DFT results

Formula & Space group & System & Theory & Calculated energy band gap [eV] & measured \\
\hline
monoclinic Ni$_{3}$CoGeSi$_{3}$ & Pm & external pressure of 1.5 GPa & PW91 & 0.00 & - \\
tetragonal Ni$_{2}$PCl & P-4m2 & biaxially strained by +1% in the (001) plane & GGA-PBEsol & 0.00 & - \\
trigonal Bi$_{2}$Cs$_{3}$Br$_{9}$ & - & +4.5% axial strain in the [1-100] direction & HSE06@PBE & 3.09 & unstrained Bi2Cs3Br9 (layered vacancy-ordered triple perovskite, P-3m1): optical gap 2.58 eV (powder, 300 K, diffuse reflectance) \\
beta-Ga2O3 & C2/m & +4.5% biaxial strain in the (001) plane & PBE0@PBE & 3.92 & unstrained Ga2O3 (C2/m): band gap 4.8 eV \\